Within PET-OMat-S (machine-learned potential), LiRu₂Sc₄ (space group R-3m, No. 166) is found to have an elastic constant C44 of 36.36 GPa, a Poisson's ratio (Hill average) of 0.381, a longitudinal speed of sound in a polycrystal of 4.873 km/s, a transverse speed of sound in a polycrystal of 2.140 km/s and an elastic Debye temperature of 269.3 K.

Within MACE-MPA-0 (machine-learned potential), LiS₂Sm (space group R-3m, No. 166) is found to have an elastic constant C44 of 16.65 GPa, a Poisson's ratio (Hill average) of 0.270, a longitudinal speed of sound in a polycrystal of 4.218 km/s, a transverse speed of sound in a polycrystal of 2.369 km/s and an elastic Debye temperature of 282.1 K.

Within PET-OMat-S (machine-learned potential), Bi₃Ga₂In₃P₂ (space group R3m, No. 160) is found to have an elastic constant C44 of 14.79 GPa, a Poisson's ratio (Hill average) of 0.331, a longitudinal speed of sound in a polycrystal of 3.056 km/s, a transverse speed of sound in a polycrystal of 1.537 km/s and an elastic Debye temperature of 161.6 K.

Within PET-OMat-S+D3(BJ) (machine-learned potential), GeO₄Ti (space group I4₁/amd, No. 141) is found to have an elastic constant C44 of 76.29 GPa, a Poisson's ratio (Hill average) of 0.349, a longitudinal speed of sound in a polycrystal of 7.932 km/s, a transverse speed of sound in a polycrystal of 3.820 km/s and an elastic Debye temperature of 581.7 K.

Mo₈Pd (space group I4/mmm, No. 139) was studied in SevenNet-0 (machine-learned potential), where its elastic constant C44 equals 37.57 GPa, its Poisson's ratio (Hill average) equals 0.433, its longitudinal speed of sound in a polycrystal equals 5.264 km/s, its transverse speed of sound in a polycrystal equals 1.803 km/s and its elastic Debye temperature equals 243.2 K.

Within PET-MAD-S 1.6 (machine-learned potential), Cd₂Pt₂SeTe₃ (space group I4/mmm, No. 139) is found to have an elastic constant C44 of 8.36 GPa and a Poisson's ratio (Hill average) of 0.371.

Within PET-MAD-S 1.6 (machine-learned potential), Sc₂Sn (space group P4/nmm, No. 129) is found to have an elastic constant C44 of 44.97 GPa, a Poisson's ratio (Hill average) of 0.238, a longitudinal speed of sound in a polycrystal of 5.109 km/s, a transverse speed of sound in a polycrystal of 2.996 km/s and an elastic Debye temperature of 342.4 K.

Within DFT-PBEsol, Ag₂GaInTe₄ (space group I-42m, No. 121) is found to have an elastic constant C44 of 21.52 GPa, a Poisson's ratio (Hill average) of 0.353, a longitudinal speed of sound in a polycrystal of 3.344 km/s, a transverse speed of sound in a polycrystal of 1.594 km/s and an elastic Debye temperature of 169.2 K.

Within PET-MAD-S 1.6 (machine-learned potential), Sc3GaAl3P7 (space group R3m) is found to have an elastic constant C44 of 2.65 GPa and a Poisson's ratio (Hill average) of 0.406.

Al₂Co₄CrV (space group R-3m, No. 166) was studied in PET-OMat-S (machine-learned potential), where its elastic constant C44 equals 96.35 GPa, its Poisson's ratio (Hill average) equals 0.269, its longitudinal speed of sound in a polycrystal equals 6.936 km/s, its transverse speed of sound in a polycrystal equals 3.899 km/s and its elastic Debye temperature equals 568.3 K.

F₆RbRu (space group R-3m, No. 166) was studied in PET-OMat-S (machine-learned potential), where its elastic constant C44 equals 2.73 GPa, its Poisson's ratio (Hill average) equals 0.348, its longitudinal speed of sound in a polycrystal equals 2.417 km/s, its transverse speed of sound in a polycrystal equals 1.165 km/s and its elastic Debye temperature equals 150.1 K.

CoCu₆ (space group R-3m, No. 166) was studied in EAM (force field), where its elastic constant C44 equals 43.16 GPa, its Poisson's ratio (Hill average) equals 0.332, its longitudinal speed of sound in a polycrystal equals 4.792 km/s, its transverse speed of sound in a polycrystal equals 2.401 km/s and its elastic Debye temperature equals 353.0 K.

As measured, Ba2MnMoO6 (Fm-3m) has an ordered moment of 3.87 μB (for Mn, 1.5 K, neutron powder diffraction). Within DFT-PBEsol, Ba2MnMoO6 (space group Fm-3m) is found to have an elastic constant C44 of 94.06 GPa and a largest spin moment on one atom of 3.603 μB.

Within SevenNet-0 (machine-learned potential), Ru₄SbSc₃ (space group R-3m, No. 166) is found to have an elastic constant C44 of 51.75 GPa, a Poisson's ratio (Hill average) of 0.359, a longitudinal speed of sound in a polycrystal of 5.289 km/s, a transverse speed of sound in a polycrystal of 2.479 km/s and an elastic Debye temperature of 327.0 K.

L12 Ir₃Ti (under 2 GPa) was studied in BEEF-vdW, where its elastic constant C44 equals 231.7 GPa, its Poisson's ratio (Hill average) equals 0.254, its longitudinal speed of sound in a polycrystal equals 5.411 km/s, its transverse speed of sound in a polycrystal equals 3.107 km/s and its elastic Debye temperature equals 421.0 K.

O₉Si₄Sr (space group P-6c2, No. 188) was studied in rigid-ion Morse (force field), where its elastic constant C44 equals 4.63 GPa, its Poisson's ratio (Hill average) equals 0.396, its longitudinal speed of sound in a polycrystal equals 6.961 km/s, its transverse speed of sound in a polycrystal equals 2.888 km/s and its elastic Debye temperature equals 417.5 K.

Ti2HfVN4 (space group R3m) was studied in PET-OMat-S (machine-learned potential), where its elastic constant C44 equals 171.1 GPa, its Poisson's ratio (Hill average) equals 0.257, its longitudinal speed of sound in a polycrystal equals 7.478 km/s, its transverse speed of sound in a polycrystal equals 4.278 km/s and its elastic Debye temperature equals 657.7 K.

Al₂MnSi (space group I4/mmm, No. 139) was studied in MACE-MPA-0 (machine-learned potential), where its elastic constant C44 equals 77.91 GPa, its Poisson's ratio (Hill average) equals 0.232, its longitudinal speed of sound in a polycrystal equals 6.840 km/s, its transverse speed of sound in a polycrystal equals 4.041 km/s and its elastic Debye temperature equals 566.9 K.

Fe₂Pt₅Zn (space group I4/mmm, No. 139) was studied in MACE-MPA-0 (machine-learned potential), where its elastic constant C44 equals 97.32 GPa, its Poisson's ratio (Hill average) equals 0.342, its longitudinal speed of sound in a polycrystal equals 4.338 km/s, its transverse speed of sound in a polycrystal equals 2.126 km/s and its elastic Debye temperature equals 290.5 K.

C₂NbSi (space group P3m1, No. 156) was studied in PET-OMat-S (machine-learned potential), where its elastic constant C44 equals 16.08 GPa and its Poisson's ratio (Hill average) equals 0.373.

Within PET-MAD-S 1.6 (machine-learned potential), Ga3Al4P6Sb (space group R3m) is found to have an elastic constant C44 of 39.51 GPa, a Poisson's ratio (Hill average) of 0.256, a Vickers hardness (empirical estimate) of 6.570 GPa, a longitudinal speed of sound in a polycrystal of 6.208 km/s, a transverse speed of sound in a polycrystal of 3.553 km/s and an elastic Debye temperature of 422.7 K.

CaF₆InNa (space group P3, No. 143) was studied in PET-MAD-S 1.6 (machine-learned potential), where its elastic constant C44 equals 51.27 GPa, its Poisson's ratio (Hill average) equals 0.286, its longitudinal speed of sound in a polycrystal equals 5.809 km/s, its transverse speed of sound in a polycrystal equals 3.182 km/s and its elastic Debye temperature equals 467.8 K.

Cd₃Hg₂STe₄ (space group R3m, No. 160) was studied in Stillinger-Weber (force field), where its elastic constant C44 equals 17.79 GPa, its Poisson's ratio (Hill average) equals 0.312, its longitudinal speed of sound in a polycrystal equals 3.293 km/s, its transverse speed of sound in a polycrystal equals 1.720 km/s and its elastic Debye temperature equals 180.6 K.

Within MACE-MPA-0 (machine-learned potential), Ag₃Pt₅ (space group R-3m, No. 166) is found to have an elastic constant C44 of 38.09 GPa, a Poisson's ratio (Hill average) of 0.361, a longitudinal speed of sound in a polycrystal of 3.914 km/s, a transverse speed of sound in a polycrystal of 1.826 km/s and an elastic Debye temperature of 242.2 K.

Bi₂P₂Ti₃Zr (space group P3m1, No. 156) was studied in PET-MAD-S 1.6 (machine-learned potential), where its elastic constant C44 equals 90.87 GPa, its Poisson's ratio (Hill average) equals 0.245, its longitudinal speed of sound in a polycrystal equals 5.016 km/s, its transverse speed of sound in a polycrystal equals 2.915 km/s and its elastic Debye temperature equals 357.8 K.

Within PET-MAD-S 1.6 (machine-learned potential), RuSn2 (space group I4/mcm) is found to have an elastic constant C44 of 49.98 GPa, a Poisson's ratio (Hill average) of 0.297, a longitudinal speed of sound in a polycrystal of 4.341 km/s, a transverse speed of sound in a polycrystal of 2.333 km/s and an elastic Debye temperature of 288.1 K.

L12 Ir₃Sc was studied in DFT-PBEsol, where its elastic constant C44 equals 185.6 GPa, its Poisson's ratio (Hill average) equals 0.296, its longitudinal speed of sound in a polycrystal equals 5.046 km/s, its transverse speed of sound in a polycrystal equals 2.717 km/s and its elastic Debye temperature equals 368.0 K.

Within SevenNet-l3i5 (machine-learned potential), Ga₄InIrNd (space group P4/mmm, No. 123) is found to have an elastic constant C44 of 26.19 GPa, a Poisson's ratio (Hill average) of 0.357, a longitudinal speed of sound in a polycrystal of 3.828 km/s, a transverse speed of sound in a polycrystal of 1.804 km/s and an elastic Debye temperature of 222.6 K.

Within PET-OMat-S (machine-learned potential), Cs2NaAlI6 (space group P-3m1) is found to have an elastic constant C44 of 1.29 GPa and a Poisson's ratio (Hill average) of 0.290.

Within SevenNet-l3i5 (machine-learned potential), AsGa₄P₂Sb (space group P3m1, No. 156) is found to have an elastic constant C44 of 26.05 GPa, a Poisson's ratio (Hill average) of 0.283, a Vickers hardness (empirical estimate) of 4.479 GPa, a longitudinal speed of sound in a polycrystal of 4.545 km/s, a transverse speed of sound in a polycrystal of 2.499 km/s and an elastic Debye temperature of 289.6 K.

Within PET-OMat-S (machine-learned potential), KAcFeH6 (space group P3m1) is found to have an elastic constant C44 of 24.56 GPa, a Poisson's ratio (Hill average) of 0.130, a longitudinal speed of sound in a polycrystal of 3.338 km/s, a transverse speed of sound in a polycrystal of 2.177 km/s and an elastic Debye temperature of 312.5 K.

Co₄NiPd (space group P3m1, No. 156) was studied in PET-OMat-S (machine-learned potential), where its elastic constant C44 equals 65.34 GPa, its Poisson's ratio (Hill average) equals 0.300, its longitudinal speed of sound in a polycrystal equals 5.540 km/s, its transverse speed of sound in a polycrystal equals 2.959 km/s and its elastic Debye temperature equals 433.2 K.